As measured, Lu2O5Si (C2/c) has an optical gap of 6.6 eV (8 K).
Q: What does GW (G₀W₀@r²SCAN) give for X1-Lu₂O₅Si?
A: The theoretical Eg^dir is 7.66 eV, the Z(VBM) is 0.80, the renormalisation factor Z at the conduction-band minimum is 0.85, the bandgap calculated with spin–orbit coupling (SOC) is 7.15 eV and the theoretical direct gap Eg,dir with spin-orbit coupling included is 7.44 eV.

Q: What does HSE06 give for SSe₃Zn₄ (R3m, #160)?
A: The theoretical Eg^dir is 2.48 eV, the bandgap calculated with spin–orbit coupling (SOC) is 2.34 eV and the theoretical direct gap Eg,dir with spin-orbit coupling included is 2.34 eV.

Task: estimate the HSE06 result for La3ONTe2 (Pnma).
Answer: theoretical Eg^dir 2.02 eV, bandgap calculated with spin–orbit coupling (SOC) 1.84 eV and theoretical direct gap Eg,dir with spin-orbit coupling included 1.84 eV

Q: What does r²SCAN+U give for CsBaUCl6 (P-31c)?
A: The theoretical Eg^dir is 2.57 eV and the bandgap calculated with spin–orbit coupling (SOC) is 2.35 eV.

Task: estimate the HSE06 result for Cs₂AgCmI₆ (Fm-3m, #225).
Answer: theoretical Eg^dir 3.62 eV and bandgap calculated with spin–orbit coupling (SOC) 2.92 eV

Task: estimate the HSE06 result for MnBr3 (P-1).
Answer: theoretical Eg^dir 1.48 eV

Q: What does HSE06 give for AuBr₂Rb (R-3m, #166)?
A: The theoretical Eg^dir is 4.94 eV, the bandgap calculated with spin–orbit coupling (SOC) is 4.18 eV and the theoretical direct gap Eg,dir with spin-orbit coupling included is 4.63 eV.

Task: estimate the r²SCAN+rVV10 result for Cl₈H₂RuTl (P-1, #2).
Answer: theoretical Eg^dir 0.69 eV and bandgap calculated with spin–orbit coupling (SOC) 0.66 eV

Q: What does r2SCAN give for Cu₂DyErO₂Se₂ (P4mm, #99) (remark: 4f levels left out)?
A: The theoretical Eg^dir is 1.70 eV.

Task: estimate the HSE06 result for CeCr₂O₆V (R3, #146).
Answer: theoretical Eg^dir 2.31 eV

Task: estimate the HSE06 result for BeCrDy₃S₇ (P6₃, #173) (remark: 4f levels left out).
Answer: theoretical Eg^dir 2.11 eV

Q: What does HSE06 give for O₁₂P₃SbZr (R3c, #161)?
A: The theoretical Eg^dir is 4.40 eV, the bandgap calculated with spin–orbit coupling (SOC) is 4.40 eV and the theoretical direct gap Eg,dir with spin-orbit coupling included is 4.40 eV.

Q: What does HSE06 give for KNiTiS3 (P21/m)?
A: The theoretical Eg^dir is 1.14 eV.

Q: What does r²SCAN+U give for B₄CuLi₆O₁₀ (P1, #1)?
A: The theoretical Eg^dir is 2.97 eV.

Q: What does HSE06 give for CaO₁₀V₄ (Pmm2, #25)?
A: The theoretical Eg^dir is 1.69 eV.

Task: estimate the HSE06 result for BaCoNb₂O₈ (P-1, #2).
Answer: theoretical Eg^dir 3.01 eV